Computed values

Crystal; Symmetry; System; Functional; Calculated bandgap [eV]; measured
wurtzite ZnTe; P63mc; +3% biaxial strain in the (11-20) plane, other dimensions held; HSEsol; 1.65; ZnTe (P63mc): band gap 2.3 eV (nanostructure, micro-photoluminescence of single nanowires at room temperature)
AsOF; Cc; -; DD-RSH-CAM; 7.72; -